Calculated properties

At the GGA-PBEsol level, ScBiO₃ [P-1, triclinic] shows an average volume per atom of 14.3 Å³ per atom. When ScBiO3 (C2) is measured, the volume is 13.73 Å³/atom (diffraction).
According to GGA-PBEsol, TiNb₃P₄ [Pmm2, orthorhombic] has an average volume per atom of 14.8 Å³ per atom.
According to rVV10, C₈H₈Br₄ [P2₁/c, monoclinic] (under 1 GPa) has an average volume per atom of 12.3 Å³ per atom. When C8H8Br4 (P21/c) at ambient pressure is measured, the volume is 13.40 Å³/atom (173 K, diffraction).
According to r2SCAN meta-GGA, Ba₃SrNb₂O₉ [P-3m1, trigonal] has an average volume per atom of 15.7 Å³ per atom. Measurements on Ba3SrNb2O9 (P63/mmc) find a volume of 16.33 Å³/atom (diffraction).
According to GGA-PBEsol, RaSnF₆ [R-3, rhombohedral] has an average volume per atom of 15.3 Å³ per atom.
At the r2SCAN meta-GGA level, trilithium tantalate [I-43m, cubic] (remark: doubtful: the cell isn't fully relaxed) shows an average volume per atom of 9.3 Å³ per atom. Experiment gives Li3TaO4 (C2/c) a volume of 9.43 Å³/atom (293 K, diffraction).
At the SevenNet-l3i5 (machine-learned potential) level, TiCu₂Al [P4/mmm, tetragonal] (P4/mmm atomic arrangement with 67% mixed pairs) shows an average volume per atom of 13.8 Å³ per atom. As measured, TiCu2Al (Fm-3m) has a volume of 13.66 Å³/atom (diffraction).
At the GGA-PBEsol level, ordered Sn₀.₅Ge₀.₅Pb₃ [Pmm2, orthorhombic] (under 1 GPa) shows an average volume per atom of 36.8 Å³ per atom.
According to r2SCAN meta-GGA, HfTa₂Zn₃ [P4/mmm, tetragonal] has an average volume per atom of 16.4 Å³ per atom.
At the GGA-PBEsol level, Al3GaBP5 [Cm] (-2% uniaxial strain along [001]) shows an average volume per atom of 18.3 Å³ per atom.
According to MACE-MPA-0 (machine-learned potential), MgSi₂O₅ [Cmcm, orthorhombic] has an average volume per atom of 9.8 Å³ per atom.
According to GGA-PBEsol, Zr₄MoN₄ [I4/m, tetragonal] ((001) in-plane biaxial strain of -1.5%) has an average volume per atom of 12.2 Å³ per atom.
According to MACE-MPA-0 (machine-learned potential), Ta₂TiSiC₄ [P3m1, trigonal] ((10-10) in-plane biaxial strain of +1%) has an average volume per atom of 13.0 Å³ per atom.
At the GGA-PBEsol level, MgHg₃STe₃ [Pmm2, orthorhombic] shows an average volume per atom of 31.4 Å³ per atom.
At the PET-OMat-S (machine-learned potential) level, Ta2MoOs [Fm-3m] shows an average volume per atom of 16.5 Å³ per atom.
At the DFT-LDA level, MnIr₂ [C2/m, monoclinic] (remark: not the ground state; doubtful) shows an average volume per atom of 12.7 Å³ per atom.